Compound, Space group, System, experiment, Theory, Remark, Result
Ca2SrP2, "P-3m1, No. 164", -, -, r2SCAN, -, formation energy -1.35 eV/atom
PtZr6Sb2, "P-62m, No. 189", -, -, r2SCAN, -, formation energy -0.82 eV/atom
orthorhombic W2C, -, -, -, PBEsol, -, bulk elastic modulus 358 GPa
ordered Ge0.5Si0.5O2, "C222_1, No. 20", -, -, r2SCAN, -, magnetic moment 0.00 μB per atom
RuKO4, "I4_1/a, No. 88", -, "ordered moment = 0.57 μB (for Ru, 3.5 K, neutron powder diffraction)", HSE06, -, maximum local moment m_max 0.38 μ_B; μ_0M_s 0.00 T; FM stabilisation energy against the most favourable competing order -5 meV per magnetic atom
Rb2CaTe2O6, "R-3m, No. 166", -, -, r2SCAN, -, density 4.37 g/cm3; decomposition energy ΔE_d (compound minus competing phases) 12 meV atom⁻¹; cohesive energy per atom 4.13 eV/atom
CaV3O6, C2, -, -, r2SCAN+U, -, mean atomic volume 10.8 Å³ per atom
Cr2Te3, P-31c, -, "ordered moment = 2.6 μB (trigonal, Cr-deficient NiAs-type, for Cr, neutron diffraction), net moment = 0.8 μB/atom (from magnetisation measurements)", r2SCAN, -, maximum local moment m_max 3.36 μ_B; μ_0M_s 0.55 T; Fermi-level spin polarization magnitude 77 %; FM stabilisation energy against the most favourable competing order 34 meV per magnetic atom
ReMnIr6, P4/mmm, -, -, r2SCAN, -, magnetic moment 0.00 μB per atom
NbZr2, "P4/nmm, No. 129", -, -, r2SCAN, -, formation energy 0.07 eV/atom
Cr2BaAs2, "I4/mmm, No. 139", -, -, r2SCAN, -, bulk elastic modulus 55 GPa
MgCu2SiSeS3, "Cm, No. 8", -, -, r2SCAN, -, density 3.81 g/cm3; decomposition energy ΔE_d (compound minus competing phases) 14 meV atom⁻¹; cohesive energy per atom 3.98 eV/atom
AuAg3S2, "R-3m, No. 166", ISPIN = 1, -, r2SCAN+rVV10, -, calculated band gap 1.71 eV
AlNiLa3S7, "P6_3, No. 173", -, -, HSE06, -, calculated band gap 2.97 eV
LiPN2, "I-42d, No. 122", -, -, HSE06, -, calculated minimum direct band gap 6.02 eV
Ti2NbC, C2/m, -, -, r2SCAN, -, magnetic moment 0.00 μB per atom
MgIn2GeN4, Pc, -, -, derived from r2SCAN and from the RPA on formation and cohesion (on r2SCAN's orbitals), -, shift in formation energy E_f on going from DFT to RPA 0.035 eV/atom
Pb3K4O8, "R-3m, No. 166", -, -, r2SCAN, -, formation energy -1.26 eV/atom
Mg2SbN3, "C2/m, No. 12", -, -, r2SCAN, -, magnetic moment 0.00 μB per atom
Ta2NdO6F, "Imma, No. 74", -, -, HSE06, 4f levels left out, calculated minimum direct band gap 4.96 eV; calculated SOC-corrected band gap 4.64 eV
Si2ON2, Cmc21, (110) surface, -, r2SCAN, -, E_surf 2.03 J/m^2
TbAgGa2, Cmcm, (112) surface, -, r2SCAN, -, workfunction 3.94 eV
Sr2Pt3Si5, Ibam, -, -, r2SCAN, -, magnetic moment 0.00 μB per atom
Si2C6H18S, "C2/c, No. 15", -, -, r2SCAN, -, rigidity modulus 2 GPa; elastic modulus 5 GPa
Al2Fe15Nd2, "R-3m, No. 166", -, -, "r2SCAN+DMFT at 600 K with a fixed double counting, paramagnetic", 4f levels left out; 4f moments left out, "gap in the paramagnetic DMFT spectral function 0.0 eV; largest instantaneous local magnetic moment along one axis from DMFT 2.23 μ_B; DMFT long-time local moment along one axis in the paramagnetic state, maximum over sites 1.48 μ_B"
Al3Si2P3, "R3m, No. 160", -, -, r2SCAN, -, rigidity modulus 53 GPa; elastic modulus 132 GPa
RuZnO4, "P2/c, No. 13", ISPIN = 1, -, r2SCAN, -, formation energy -1.09 eV/atom
orthorhombic VCrO4, -, -, "band gap = 2.62 eV (orthorhombic VCrO4-type (phase III), powder, 300 K, optical absorption)", G0W0@HSE06, -, "spin-conserving E_g^dir (G0W0/HSE06) 4.44 eV; CBM spin splitting ΔE_CBM (G₀W₀/HSE06) 0.00 eV; G0W0 quasiparticle band gap with an HSE06 starting point 4.18 eV; VBM spin splitting (G0W0, HSE06 starting point) 0.00 eV"
Cs2NaSb, Fm-3m, -, -, HSE06, without spin-orbit coupling, calculated band gap 0.05 eV
Ti6PtAu, Pm-3, "u: 4.6, double counting: fixed, bands: r2scan, kelvin: 600", -, r2SCAN+DMFT at 600 K with U = 4.6 eV and a fixed double counting, -, magnetic-ion PDOS normalized to the total DOS at the poorer DMFT gap edge (0 when the gap is absent or determined by a wide band) 0.00 %
Mg3Rb2H8, "C2/m, No. 12", -, -, r2SCAN, -, density 2.07 g/cm3; decomposition energy ΔE_d (compound minus competing phases) 30 meV atom⁻¹; cohesive energy per atom 2.24 eV/atom
PbRh4Mg3, "R-3m, No. 166", (0001)-oriented surface, -, r2SCAN, -, E_surf 1.71 J/m^2